Simulation summary

formula; space group; case; method; atomic volume [Å³ per atom]; experiment
NaBiTe2; R-3m; no spin; DFT (r2SCAN); 33.0; -
Li2 O1 S2 Si1; Cmc21; -; DFT (r2SCAN); 17.0; -
CuGa2O4 (copper(II) gallate); I41/amd; -; r2SCAN+rVV10; 10.1; -
Al18 B1 In17 P36; Pm; -; r2SCANh; 22.4; -
Sb31 Si17 Zn16; C2; no spin; HSEsol; 26.6; -
potassium scandium telluride (K2Sc3Te6); C2/m; -; DFT (r2SCAN); 34.5; -
ScSb7(PO4)8; Cm; -; rev-vdW-DF2; 13.4; -
Be8 Cd7 Ge16 P32 Pb1; I-4; -; r2SCANh; 20.0; -
lanthanum bismuth telluride (LaBi3Te6); P21/m; -; r2SCAN+rVV10; 35.6; -
L21 Ni2NbSn; -; -; DFT-LDA; 13.9; volume = 14.58 Å³/atom (diffraction)
Cu1 S3 Sb1; Pnma; -; hybrid DFT (HSE06); 24.3; -
intermetallic Mn2FeAl3; P4/mmm; -; DFT (r2SCAN); 13.3; -
Bi1 Sb1 Te3; R3m; -; r2SCAN+rVV10; 34.0; -
C15 CaPt2; -; -; DFT (PBEsol); 18.3; -
sodium molybdenum selenide (NaMo6Se8); P1; -; r2SCANh; 21.4; NaMo6Se8 (R-3): volume = 20.66 Å³/atom (300 K, diffraction)
zinc indium tin oxide (ZnIn2SnO6); R3; -; r2SCAN+rVV10; 11.9; -
zirconium aluminum nitride (Zr4AlN2); P63/mmc; -; DFT (r2SCAN); 16.4; -
intermetallic HfBeBi; Cmcm; -; r2SCAN+rVV10; 20.8; -
intermetallic MgPd5Hg2; Cmmm; -; DFT (r2SCAN); 16.3; -
niobium platinum silicide (NbPtSi); Pnma; -; DFT (r2SCAN); 15.2; volume = 15.00 Å³/atom (diffraction)
technetium silicide (Tc2Si); I4/mmm; -; DFT (r2SCAN); 13.2; -
CaNb2O6; P21/c; -; DFT (r2SCAN); 12.4; CaNb2O6 (Pbcn): volume = 12.41 Å³/atom (diffraction)
intermetallic LaTi2Ir3; P6/mmm; -; DFT (r2SCAN); 18.4; -
intermetallic Ir6ZnGa5; Immm; -; DFT (r2SCAN); 13.7; -